Lattice constant c: theory against experiment

Sc6WO12 (R-3)
- experiment: 8.82 Å (diffraction)
- calculated, hybrid DFT (HSE06): 8.716 Å
- calculated, DFT (r2SCAN): 8.753 Å

Mn2Co3Ge (P63/mmc)
- experiment: 7.739 Å (λ1, MgZn2 type)
- calculated, DFT-PBEsol: 7.421 Å

LaCo2As2 (I4/mmm)
- experiment: 10.52 Å (298 K, diffraction)
- calculated, DFT-PBEsol: 10.24 Å
- calculated, DFT-PBE: 10.56 Å

YbCdSn (P-62m)
- experiment: 4.679 Å (hexagonal, 300 K, powder XRD)
- calculated, DFT (r2SCAN): 4.632 Å

U2Pt2In (P42/mnm)
- experiment: 7.368 Å (tetragonal Zr3Al2-type, single crystal, x-ray diffraction)
- calculated, DFT-PBEsol: 7.495 Å

Os2Ge3 (P-4c2)
- experiment: 9.205 Å (diffraction)
- calculated, DFT (r2SCAN): 9.3 Å

SrFCl (P4/nmm)
- experiment: 6.958 Å
- experiment: 6.958 Å (PbFCl type)
- calculated, DFT (LDA): 6.807 Å

Ba2CoB6O12 (R-3)
- experiment: 16.738 Å (diffraction structure determination)
- calculated, DFT-PBEsol: 16.45 Å
- calculated, PBE+U: 17.04 Å